First-principles data

| crystal | symmetry | case | theory | remark | result | measured |
|---|---|---|---|---|---|---|
| hcp Hf | P63/mmc | - | SevenNet-l3i5 (machine-learned potential) | - | cell volume per atom 22.5 Å^3/atom | volume = 22.35 Å³/atom (diffraction) |
| tetragonal Ba2RuNbO6 | #123 | - | MACE-MPA-0 (machine-learned potential) | - | cell volume per atom 14.0 Å^3/atom | - |
| SnS | Fm-3m | on the lattice of PbS | LDA | - | longitudinal sound speed in the polycrystalline material 4.281 km s⁻¹; isotropic aggregate VS 2.546 km s⁻¹; Debye temperature (elastic) 286.2 K | unstrained SnS (Pnma): longitudinal speed of sound = 3715 m/s (ultrasonic pulse echo), transverse speed of sound = 1701 m/s (ultrasonic pulse echo), Debye temperature = 198 K (from elastic constants, ultrasonic pulse echo) |
| NiF2 | - | sheet | PW91+U | - | min. optical phonon freq. at Γ (imag. as negative) 290.9 cm^-1 | - |
| cubic cesium silicofluoride (Cs2SiF6) | #225 | +2% [111] uniaxial strain | PET-MAD-S 1.6 (machine-learned potential) | - | cell volume per atom 19.6 Å^3/atom | unstrained Cs2SiF6 (Fm-3m): volume = 19.52 Å³/atom (diffraction) |
| RuIr | R-3m | - | LDA | - | density of states within about 0.2 eV of the Fermi energy 0.892 states/eV per atom; mean carrier speed at the Fermi energy 7.070 10⁵ m/s | - |
| orthorhombic GeSi2O6 | #21 | +2% [001] uniaxial strain | r2SCAN | - | calculated lowest direct band-gap energy E_dir 4.923 eV | - |
| zinc-blende GaSb | F-43m | - | PBE | - | cell volume per atom 30.0 Å^3/atom | - |
| rhombohedral Zn2GaAl3O8 | #166 | - | PBEsol | - | calculated lowest direct band-gap energy E_dir 3.573 eV | - |
| hexagonal KSrCO3F | #187 | +1% (0001) biaxial strain | PET-OMat-S+D3(BJ) (machine-learned potential) | - | cell volume per atom 16.5 Å^3/atom | unstrained KSrCO3F (P-6m2): volume = 16.07 Å³/atom (293 K, diffraction) |
| cubic titanium orthosilicate (TiSiO4) | #216 | - | r2SCAN | - | min. optical phonon freq. at Γ (imag. as negative) -37.72 cm^-1 | - |
| tetragonal SrCo2As2 | #139 | - | PBE | - | density of states within about 0.2 eV of the Fermi energy 0.685 states/eV per atom; spin polarisation of the electronic states near the Fermi level 29.03 %; maximum local spin moment 0.448 μB | - |
| trigonal Ti3Ta3Al2C4 | #156 | - | MACE-MPA-0 (machine-learned potential) | without LO-TO splitting | top zone-centre optical mode 638 cm^-1 | - |
| Pt4B3 | C2/c | - | PBEsol | - | average distance from the Pt site to its first coordination shell 2.277 Å | - |
| trigonal Hf2ZrS5Te | #156 | +0.8% (0001) biaxial strain | PBE+D3(BJ) | - | calculated VBM–CBM gap 0.00 eV | - |
| tetragonal CsGeBrI2 | #123 | with the lattice vectors of CsGeClI2 | PET-MAD-S 1.6 (machine-learned potential) | - | c44 11.46 GPa; VRH Poisson's ratio 0.273; longitudinal sound speed in the polycrystalline material 3.035 km s⁻¹; isotropic aggregate VS 1.696 km s⁻¹; Debye temperature (elastic) 167.8 K | - |
| orthorhombic HgGeSe2 | #31 | -1.2% (001) biaxial strain | PET-MAD-S 1.6+D3(BJ) (machine-learned potential) | doubtful: it relaxed to a cell whose proportions differ from the given one's by over 8% | cell volume per atom 24.3 Å^3/atom | - |
| rhombohedral SnGeHfZrO6 | #160 | - | MACE-MPA-0 (machine-learned potential) | - | cell volume per atom 15.0 Å^3/atom | - |
| trigonal SnSi5C6 | #156 | (10-10) plane strained biaxially by +1.5%, remaining dimensions unchanged | PBEsol | - | calculated lowest direct band-gap energy E_dir 2.359 eV | - |
| tetragonal GeSi4C5 | #119 | +0.8% (001) biaxial strain | PBE | - | strain along the (001) plane normal -0.544 % | - |
| trigonal elemental selenium | - | pressurized to 2 GPa | PBE+D3(BJ) | doubtful: the gap is so narrow that the bands may be inverted | electron effective mass 0.06 m_e | - |
| rhombohedral NiCu2Al | #166 | +1.5% [0001] uniaxial strain | MACE-MPA-0 (machine-learned potential) | - | cell volume per atom 12.6 Å^3/atom | - |
| monoclinic Li2CoTiO4 | #10 | - | SevenNet-0 (machine-learned potential) | - | cell volume per atom 9.4 Å^3/atom | - |
| orthorhombic IrCu | #65 | - | PBE | - | density of states within about 0.2 eV of the Fermi energy 1.040 states/eV per atom; mean carrier speed at the Fermi energy 4.092 10⁵ m/s | - |
| Mg2AsBr | R3m | - | PBE+D3(BJ) | - | E_form -0.75 eV atom⁻¹ | - |
| In6Ga2Te7S | Amm2 | - | HSE06 | - | calculated lowest direct band-gap energy E_dir 0.370 eV | - |
| W2MoSi6 | C222 | +2% biaxial strain in the (001) plane | PBEsol | - | distance from tungsten to the furthest atom in its first coordination sphere 2.718 Å; strain along the (001) plane normal -1.226 % | - |
| monoclinic Cd3AlGaSnO8 | #8 | (010) plane strained biaxially by +2%, remaining dimensions unchanged | HSE06@PBE | - | calculated VBM–CBM gap 1.86 eV | - |
| hexagonal LaCo4C | #191 | - | PBE | - | total magnetic moment per atom 0.46 μB per atom | - |
| tetragonal HfTi2VO8 | #115 | - | optB88-vdW | - | total magnetic moment per atom 0.08 μB per atom | - |
| hexagonal TaV4WC6 | #174 | (0001) plane strained biaxially by +1.6%, remaining dimensions unchanged | r2SCAN | - | density of states within about 0.4 eV of the Fermi energy 0.849 states/eV per atom; strain energy 10.50 meV atom⁻¹; mean biaxial stress (tension positive) 10.27 GPa | - |
| tetragonal caesium lead triiodide | - | - | PBE | - | density 4.717 g cm⁻³; average distance from each atom to its closest neighbor 3.385 Å; length of lattice vector a 8.831 Å; unit-cell parameter c 6.508 Å; ⟨dNN⟩ (Pb site, 6-fold coordination) 3.237 Å | a = 8.827, c = 6.299 Å (β, tetragonal perovskite, high-temperature phase) |